Simulation summary

With CHGNet 0.3.0 (machine-learned potential), we obtain for hexagonal close-packed nickel ((112̄0) biaxial strain, ε = -2.4%) a lowest zone-center optical phonon frequency (negative if imaginary) of 134.6 cm^-1.
With r2SCAN, we obtain for Nb₂S₅ [Pmmn] a compression modulus of 17 GPa.
With LDA, we obtain for NiCoRuSi₆ [Imm2] a cell parameter a of 3.772 Å, a length of lattice vector b of 5.501 Å, a unit-cell parameter c of 11.44 Å, a theoretical density of 5.419 g/cm³, an average nearest-neighbour interatomic distance of 2.308 Å and a minimum first-shell coordination distance d_min of Ni of 2.315 Å.
Calculations on NbTa₃O₁₀ [Pm] (sheared by +4.5% between the [100] and [010] axes) with PET-MAD-S 1.6+D3(BJ) (machine-learned potential) yield an E_strained − E_unstrained of 4.946 meV atom⁻¹ and a τ of 2.561 GPa.
Calculations on SnSi4C5 [R3m] with GFN1-xTB (tight binding) yield a CBM effective mass of 0.47 mₑ.
Calculations on YScLi₂S₄ [C2/m] with PBE (remark: doubtful) yield a CBM effective mass of 0.55 mₑ.
With mBJ, we obtain for In₂SeS [Pmn2₁] ((001) biaxial strain, ε = +1.6%) a calculated bandgap energy of 2.03 eV.
With GFN1-xTB (tight binding), we obtain for fluorite-type CoSi2 [Fm-3m] (at 4 GPa) a mean atomic volume of 13.4 A^3/atom. Experimentally, CoSi2 (Fm-3m) at ambient pressure has a volume of 12.87 Å³/atom (diffraction).